Simulation summary

hcp Co (space group P63/mmc), -1% uniaxial strain along [1-100]; PBEsol; cell parameter a: 2.442 Å; cell length c: 3.973 Å; density ρ: 9.471 g/cm3; average nearest-neighbor distance ⟨d_NN⟩: 2.438 Å; shortest Co–neighbor distance in the first coordination shell: 2.438 Å; longest Co–neighbour distance in the first coordination sphere: 2.468 Å; vs observed: unstrained Co (hexagonal, P63/mmc): density 8.9 g/cm³ (298 K); unstrained Co (α, hcp, P63/mmc): a = 2.51, c = 4.1 Å
AgS8Sc5 (space group F-43m); PET-OMAD-S+D3(BJ) (machine-learned potential); G_H: 14.95 GPa; polycrystalline Young's modulus (Hill): 42.16 GPa; elastic stiffness coefficient c11: 88.87 GPa; elastic stiffness coefficient c12: 73.26 GPa; elastic stiffness coefficient c44: 23.05 GPa; Poisson's ratio from the Hill-averaged bulk and shear moduli: 0.410
F3NSr3 (space group P2_1/m), on the lattice of Ba3NF3; HSE06; lowest zone-center optical phonon frequency (negative if imaginary): -55.53 cm⁻¹
MgPdPtSi (space group F-43m); LDA; cell volume per atom: 14.0 Å³/atom
Co2RhSn (space group P4/mmm); HSE06; N(E) within ~0.2 eV of E_F: 0.333 states/eV per atom; spin polarization ratio near the Fermi energy: -16.32 %; elastic stiffness coefficient c11: 51.63 GPa; elastic stiffness coefficient c12: 268.1 GPa; elastic stiffness coefficient c13: 118.3 GPa; elastic stiffness coefficient c33: 50.65 GPa
NbPt2Zn (space group P4/mmm); LDA; cell volume per atom: 14.6 Å³/atom
Cd3S2Se (space group P31m); Stillinger-Weber (force field); cell volume per atom: 25.8 Å³/atom
Al3InSnO8 (space group Cm); PBEsol; average high-frequency dielectric constant: 3.522; n_avg (long-wavelength limit, mean over directions): 1.877
CdI4Na2 (space group Cmmm); PBEsol+D3(BJ); lowest zone-center optical phonon frequency (negative if imaginary): 36.13 cm⁻¹; average high-frequency dielectric constant: 4.263; n_avg (long-wavelength limit, mean over directions): 2.065
Ag3Ir (space group Pm-3m); PBEsol; theoretical band-gap energy: 0.00 eV
Cu3Mg2S4Te (space group R3m), +1.5% uniaxial strain along [0001]; r²SCAN-L; theoretical band-gap energy: 0.00 eV
AsCsTe2 (space group R3m); PET-MAD-S 1.6+D3(BJ) (machine-learned potential); elastic stiffness coefficient c44: 21.53 GPa; Poisson's ratio from the Hill-averaged bulk and shear moduli: 0.269; isotropic aggregate V_P: 3.125 km/s; polycrystalline transverse sound velocity: 1.757 km/s; θ_D from elastic constants: 178.1 K
Al3Ba2GaO8 (space group P1); DD-RSH-CAM+SOC; theoretical band-gap energy: 7.88 eV
Ta2Si (ditantalum silicide) (space group I4/mcm); r²SCAN; lowest zone-center optical phonon frequency (negative if imaginary): 110.0 cm⁻¹
Mg5SSe4 (space group I4/mmm), +1.5% biaxial strain in the (001) plane; PET-OMat-S (machine-learned potential); strain energy: 3.593 meV atom⁻¹; average of the two in-plane principal stresses (tension taken as positive): 1.827 GPa
Cd2Be3STe4 (space group R3m); optPBE-vdW; cell volume per atom: 26.2 Å³/atom
Al4As2PSb (space group R3m), at 3 GPa; PET-OMAD-S (machine-learned potential); average lattice thermal conductivity at 300 K: 18.35 W m-1 K-1; phonon thermal conductivity perpendicular to the c-axis at 300 K: 22.36 W m-1 K-1; direction-averaged lattice contribution to the thermal conductivity at 300 K with every element isotopically pure: 18.45 W m-1 K-1
AsBrMgSr (space group P4/nmm), on the lattice of BaMgAsBr; LDA (remark: doubtful); average high-frequency dielectric constant: 7.844; n_avg (long-wavelength limit, mean over directions): 2.801
AgCl12Ta2 (space group P-1); rVV10; lowest zone-center optical phonon frequency (negative if imaginary): 37.22 cm⁻¹
chalcopyrite magnesium germanium phosphide; LDA; cell volume per atom: 21.5 Å³/atom
AuAg2Zn (space group P4/mmm); HISS; theoretical band-gap energy: 0.00 eV
SnTe2Zn (space group R3m); rev-vdW-DF2; cell volume per atom: 33.1 Å³/atom
GeP4SiZn2 (space group I-4); r²SCAN+D3(BJ)-ATM; reciprocal of the direction-averaged inverse hole effective mass: 0.295 mₑ
SrBi2O6 (space group P-31m), +3% biaxial strain in the (10-10) plane; HSE06; lowest zone-center optical phonon frequency (negative if imaginary): 86.40 cm⁻¹
CuPt-ordered GaAlAs2 (space group R3m); r²SCAN; cell parameter a: 4.012 Å; cell length c: 19.65 Å; density ρ: 4.485 g/cm3; average nearest-neighbor distance ⟨d_NN⟩: 2.455 Å; shortest As–neighbor distance in the first coordination shell: 2.453 Å; longest As–neighbour distance in the first coordination sphere: 2.459 Å
AlGeLa2 (space group Amm2); MS0; cell volume per atom: 27.7 Å³/atom
GaHfNbTi (space group Cmm2); HSE06; N(E) within ~0.4 eV of E_F: 0.800 states/eV per atom
Cu2K2SSe (space group C2/m); r²SCAN+D4; cell volume per atom: 22.5 Å³/atom
ZnSe (zinc selenide), -1% biaxial strain in the (110) plane; TM; strain energy: 2.572 meV atom⁻¹; average of the two in-plane principal stresses (tension taken as positive): -1.443 GPa
H6IrKLiRb (space group F-43m); PET-OMat-S+D3(BJ) (machine-learned potential); lowest zone-center optical phonon frequency (negative if imaginary): -399.7 cm⁻¹
Fe3Ni2 (space group I4/mmm); PBEsol; total magnetic moment per atom: 1.71 μ_B/atom; vs observed: Fe0.6Ni0.4 (alloy, Fm-3m): saturation moment per atom 1.78 μB (magnetisation)
Ca2Pt3Rh (space group R-3m); WC; N(E) within ~0.2 eV of E_F: 0.420 states/eV per atom